Computed values

| Compound | Space group | System | measured | Method | Theoretical bandgap [eV] |
|---|---|---|---|---|---|
| alpha-hafnium tungstate | - | - | - | DD-r²SCANH with spin-orbit coupling | 6.9 |
| wakefieldite (yttrium orthovanadate) | - | permittivity: HSE06 | band gap = 3.5 eV (host of activated phosphor) | an optimally tuned hybrid with spin-orbit coupling and HSE06's permittivity | 5.2 |
| monoclinic Cu₆Sn₅ | C2/c | - | band gap = 0 eV (metallic, no gap) | r2SCAN meta-GGA | 0.0 |
| tetragonal Tl₂CdGeTe₄ | I4̄2m | - | - | HSE06 hybrid DFT | 0.9 |